| crystal | space group | case | functional | remark | result | expt. |
|---|---|---|---|---|---|---|
| hexagonal GaNTi₂ | P6₃/mmc | - | r2SCAN+D4 | - | enthalpy of formation -1.37 eV/atom | - |
| Li₂O₄W-I | - | - | optB88-vdW | - | cell volume per atom 13.7 A^3/atom | volume 13.61 Å³/atom (diffraction) |
| triclinic B₄K₂O₇ | P-1 | - | RPBE | - | enthalpy of formation -2.26 eV/atom | B4K2O7 (phase not stated): formation enthalpy -796.9 kcal/mol (polycrystal, 298 K, solution calorimetry) |
| GaV4S8 | F-43m | - | vdW-DF2 | - | G_iso 39.9 GPa; tensile modulus (isotropic) 98.9 GPa; Poisson coefficient ν in the isotropic approximation 0.240; C11 105 GPa; C12 42.6 GPa; C13 42.6 GPa | - |
| hexagonal close-packed Mg | - | - | r2SCAN+rVV10 | the same as without the splitting, since it has no polar mode | top Γ-point phonon frequency ν_max with the long-range dipole-dipole (LO-TO) correction 266 cm^-1 | - |
| perovskite LaO₃Rh | - | - | B3LYP | - | computed band gap 2.42 eV | band gap 1.6 eV (perovskite, approximate value) |
| pyrite-type RhSe₂ | - | - | B3LYP | - | magnetic moment per atom 0.22 μ_B/atom | - |
| zincblende BeTe | - | - | DFT-PBE | - | compression modulus 56 GPa | bulk modulus 66.8 GPa (zinc blende (B3), powder, 300 K) |
| blue bronze K₃Mo₁₀O₃₀ | - | - | HSEsol | - | cell volume per atom 14.0 A^3/atom | volume 14.08 Å³/atom (diffraction) |
| rutile O₂Ti | P4₂/mnm | - | r2SCAN+rVV10 | - | cell volume per atom 10.3 A^3/atom | volume 10.41 Å³/atom (diffraction) |
| EuZnGeS4 | Fddd | - | hybrid DFT (HSE06) | - | magnetic moment per atom 0.50 μ_B/atom | - |
| tetragonal Au₂Sc | I4/mmm | - | vdW-DF2 | - | cell volume per atom 20.5 A^3/atom | - |
| tetragonal Mg₃N₄SiSr | I4₁/a | geometry optimized with r2SCAN | G0W0 and the Bethe-Salpeter equation, for the lowest exciton, which may be dark or indirect | estimated for the indirect exciton, with the direct one at 4.36 eV | computed optical bandgap 4.02 eV | optical gap 3.9 eV (tetragonal, UCr4C4-type) |
| trigonal Bi₄GeTe₇ | P-3m1 | - | B3LYP | it relaxed far from the starting structure | a-axis lattice constant 4.464 Å; c lattice constant 35.665 Å | a = 4.351 Å (trigonal) |
| monoclinic O₂₉W₁₀ | P2/m | - | LAK | - | cell volume per atom 14.1 A^3/atom | volume 13.67 Å³/atom (diffraction) |
| orthorhombic CoP | - | - | LAK | - | a-axis lattice constant 5.080 Å; b 3.273 Å; c lattice constant 5.613 Å | a = 5.08, b = 3.28, c = 5.59 Å (powder X-ray diffraction, on the paper's own axes) |
| hexagonal BaMnO₃ | P6₃mc | - | PBE+D3 | the highest polar mode's | TO phonon wavenumber at the Brillouin zone centre 589 cm^-1 | - |
| tetragonal Br₅RbSn₂ | I4/mcm | - | RPBE | - | enthalpy of formation -1.04 eV/atom | - |
| NaClO3 | P213 | on the r2SCAN structure | diffusion Monte Carlo | - | crystal cohesive energy 2.77 eV/atom | - |
| CSTi₂ MAX phase | - | - | revTPSS | - | enthalpy of formation -1.38 eV/atom | - |
| hexagonal CW | - | - | LAK | - | compression modulus 395 GPa | bulk modulus 384 GPa (multi-anvil XRD equation of state) |
| rhombohedral B₉BaLiO₁₅ | R-3c | geometry optimized with r2SCAN | DD-RSH-CAM with spin-orbit coupling | - | computed band gap 10.35 eV | - |
| α-Al₂O₄Sr | - | geometry optimized with r2SCAN | G0W0 from PBE | - | computed band gap 7.00 eV | optical gap 6.5 eV (onset of fundamental absorption in VUV spectra) |
| antifluorite Mg₂Pb | - | - | rev-vdW-DF2 | - | G_iso 24.1 GPa; tensile modulus (isotropic) 59.1 GPa; Poisson coefficient ν in the isotropic approximation 0.227; C11 62.3 GPa; C12 22.9 GPa; C13 22.9 GPa | shear modulus 28.3 GPa, Young's modulus 68.2 GPa, Poisson's ratio 0.21, C11 71.7 GPa, C12 22.1 GPa |